| Compound | Space group | System | Functional | Remark | Result | measured |
|---|---|---|---|---|---|---|
| NaNdS2 | R-3m | - | PET-OMat-S+D3(BJ) (machine-learned potential) | - | volume per atom 24 A^3/atom | - |
| ScIn2AlN4 | Cmmm | - | PET-OMAD-S (machine-learned potential) | without LO-TO splitting | highest optical phonon frequency at Γ 636 cm⁻¹ | - |
| monoclinic InSe | C2/m | +0.75% biaxial strain in the (010) plane | PBE+D3(BJ) | - | E_strained − E_unstrained 0.750 meV per atom; half-trace of the in-plane stress tensor (compression negative) 0.625 GPa | - |
| Fe5Co2Ni3 | P4/mmm | - | r2SCAN | doubtful: it includes the strain energy of another functional's geometry | ΔEf 0.0 eV per atom | - |
| PtCo3Ge2Si2 | Pm | - | PET-OMat-S (machine-learned potential) | without LO-TO splitting | highest optical phonon frequency at Γ 397 cm⁻¹ | - |
| wurtzite CdO | P6_3mc | under biaxial strain of +2% in the (11-20) plane | r2SCAN | doubtful: so small a gap may close between the k-points | calculated VBM–CBM gap 0.1 eV | unstrained CdO (Fm-3m): optical gap = 2.3 eV |
| ScGaO3 | Pnma | -1.5% uniaxial strain along [001] | r2SCANh | - | calculated minimum direct band gap 5.757 eV | - |
| In3GaSe4 | P3m1 | - | HSE06@PBE | - | calculated VBM–CBM gap 1.0 eV | - |
| SnGeO4 | P2/c | - | PBE | - | minimum first-shell distance around Ge 1.885 Å; maximum first-shell bond length around germanium 1.961 Å | - |
| Rb2AgSbCl6 | Fm-3m | - | r2SCAN | - | lattice parameter a 10.61 Å; crystal density 3.410 g cm⁻³; average distance from each atom to its closest neighbor 2.863 Å | - |
| Lu3Sb5O12 | I-43m | - | r2SCAN0 | - | calculated minimum direct band gap 5.138 eV | - |
| PtAg3 | Pm-3m | - | r2SCAN | doubtful | density of states within about 0.2 eV of the Fermi energy 0.256 states/eV per atom | - |
| Ta2Se5 | Cmmm | at 2 GPa | PBE | - | maximum first-shell bond length around tantalum 2.645 Å; ΔV/V0 -3.302 % | - |
| FeNiO2 | Imma | - | LDA | - | calculated VBM–CBM gap 0.0 eV | - |
| TiWVN3 | Imm2 | - | PET-OMat-S (machine-learned potential) | - | volume per atom 10 A^3/atom | - |
| Cd2WGeO6 | R3 | - | PET-OMat-S (machine-learned potential) | without LO-TO splitting | highest optical phonon frequency at Γ 779 cm⁻¹ | - |
| GeS | - | two-dimensional crystal, in the GeSe lattice | LDA | - | CBM depth below vacuum 3.7 eV | - |
| Pt3NiCu8 | Pmmm | uniaxial strain ∥ [100]: +0.75% | r2SCAN+rVV10 | - | density of states within about 0.4 eV of the Fermi energy 0.549 states/eV per atom | - |
| Cu3GeO4 | Cm | - | r2SCAN+rVV10 | - | density of states within about 0.2 eV of the Fermi energy 0.477 states/eV per atom | - |
| MAX-phase Nb2GaC | - | - | PBE | - | crystal density 7.632 g cm⁻³; average distance from each atom to its closest neighbor 2.348 Å; lattice parameter a 3.143 Å; length of lattice vector c 13.61 Å; mean bond length between the Ga site and its 12 nearest neighbours 2.993 Å | density = 7.73 g/cm³ (theoretical density from lattice parameters), a = 3.131 Å (Cr2AlC type) |
| Li5ClBr4 | I4/mmm | - | PBEsol+D3 | - | bulk modulus K 32 GPa | - |
| SiSn | P6_3mc | - | PBE | - | volume per atom 28 A^3/atom | - |
| β-tin Ge | - | - | GFN1-xTB (tight binding) | without LO-TO splitting | highest optical phonon frequency at Γ 81 cm⁻¹ | Ge (diamond, Fd-3m): highest zone-centre phonon = 300.7 cm⁻¹ (single crystal, 298 K, Raman scattering) |
| NbMo | Cmmm | +2.25% shear strain between [010] and [100] | PBE | without LO-TO splitting | highest optical phonon frequency at Γ 240 cm⁻¹ | - |
| Sn4S2SeTe | Pm | -0.5% biaxial strain in the (001) plane | rev-vdW-DF2 | - | maximum first-shell bond length around selenium 2.832 Å; relative change in the (001) interplanar spacing 0.218 % | - |
| ZnHgSSe | R3m | - | Stillinger-Weber (force field) | - | elastic modulus C44 25.63 GPa; Poisson's ratio νH in the Hill approximation 0.323; isotropic aggregate VP 4.076 km s⁻¹; speed of sound (shear waves, polycrystal) 2.083 km s⁻¹; Debye temperature (elastic) 240.8 K | - |
| HfZrN | Cmmm | - | PET-OMat-S (machine-learned potential) | - | lowest ω_opt(Γ) (< 0 if imaginary) -91.57 cm⁻¹ | - |
| LiScF4 | R-3m | - | PET-MAD-S 1.6 (machine-learned potential) | - | volume per atom 11 A^3/atom | - |
| GeSi11 | P3m1 | - | PBEsol | doubtful: the gap is so narrow that the bands may be inverted | electron band mass 0.28 m_0 | - |
| Cu2S | Pn-3m | - | PBEsol | - | volume per atom 19 A^3/atom | Cu2S (P43212): volume = 15.02 Å³/atom (diffraction) |
| TaNbAs2 | Imm2 | under biaxial strain of +1% in the (001) plane | PBEsol | without LO-TO splitting | highest optical phonon frequency at Γ 269 cm⁻¹ | - |
| FeCo9 | P-6m2 | - | MEAM (force field) | - | Hill shear modulus 82.36 GPa; modulus of elasticity (Hill average) 216.9 GPa; elastic modulus C11 315.3 GPa; elastic modulus C12 144.4 GPa; elastic modulus C13 127.7 GPa; elastic modulus C33 350.0 GPa | - |